* VMn2 (I4/mmm, no. 139): DFT-LDA atomic volume 10.8 Å3/atom
* carbon dioxide (P4_2/mnm, no. 136): HSE06+D3 (remark: doubtful: two programs disagree under rVV10) atomic volume 15.1 Å3/atom; vs observed: CO2 (Pa-3): volume 14.82 Å³/atom (150 K, diffraction)
* La2Fe17 (R-3m, no. 166): MACE-MPA-0 (machine-learned potential) atomic volume 14.3 Å3/atom
* SrZnGa2 (Cmcm, no. 63): r²SCAN atomic volume 21.3 Å3/atom
* Anh-B (Mg14Si5O24), ε_biax = +1% in the (001) plane: HSE atomic volume 9.9 Å3/atom; vs observed: unstrained Mg14Si5O24 (Pbam): volume 9.72 Å³/atom (diffraction)
* Cs2N3Cl (P4/mbm, no. 127): GGA-PBEsol atomic volume 25.2 Å3/atom
* W5Mo3 (P4/mmm, no. 123): GGA-PBEsol atomic volume 15.6 Å3/atom
* InBr (Cmcm), -3% biaxial strain in the (010) plane: PET-OMAD-S+D3(BJ) (machine-learned potential) atomic volume 27.7 Å3/atom; vs observed: unstrained InBr (Cmcm): volume 32.67 Å³/atom (diffraction)
* 21H-SiC (P3m1), -2% biaxial strain in the (0001) plane: HSE atomic volume 9.9 Å3/atom; vs observed: unstrained SiC (R3m): volume 10.36 Å³/atom (diffraction)
* Ti2Rh (I4/mmm, no. 139): SevenNet-0 (machine-learned potential) atomic volume 15.5 Å3/atom
* BaCuZn2 (Cmcm, no. 63): r²SCAN atomic volume 22.7 Å3/atom
* InB2N2P (P3m1, no. 156): GGA-PBEsol atomic volume 10.9 Å3/atom
* Cd2Zn2SeTe3 (Pmm2, no. 25): Stillinger-Weber (force field) atomic volume 29.5 Å3/atom
* Mo4AlGeC2 (P-6m2, no. 187), ε_biax = -1.2% in the (10-10) plane: HSEsol atomic volume 12.7 Å3/atom
* In3Al3Se2Te4 (Cm, no. 8), ε_biax = +1% in the (001) plane: HSE06+D3 atomic volume 32.9 Å3/atom
* Nb2MoO8 (Cmm2, no. 35), under uniaxial strain of -2.4% in the [010] direction: GGA-PBEsol atomic volume 13.7 Å3/atom
* NbCo4Al3 (I4/mmm, no. 139), ε_biax = -1% in the (001) plane: GGA-PBEsol atomic volume 11.9 Å3/atom
* RuCuAl2 (P4/mmm, no. 123): WC atomic volume 13.2 Å3/atom
* Mg2AgGaTe3Se (Cm, no. 8): HSE atomic volume 30.5 Å3/atom
* Sc3RuCoGa4 (P-6, no. 174), ε_biax = -0.8% in the (0001) plane: GGA-PBEsol atomic volume 15.9 Å3/atom
* Hf2TaPtS8 (P3m1, no. 156): vdW-DF2 atomic volume 23.0 Å3/atom
* C15 YNi2: GGA-PBEsol atomic volume 14.7 Å3/atom; vs observed: volume 15.04 Å³/atom (diffraction)
* AuAl (P21/m), +1% uniaxial strain along [001]: r²SCAN atomic volume 17.1 Å3/atom
* CdTeMoO6 (P-42_1m, no. 113), under uniaxial strain of +1% in the [110] direction: rVV10 atomic volume 14.5 Å3/atom; vs observed: unstrained CdTeMoO6 (P-421m): volume 14.07 Å³/atom (293 K, diffraction)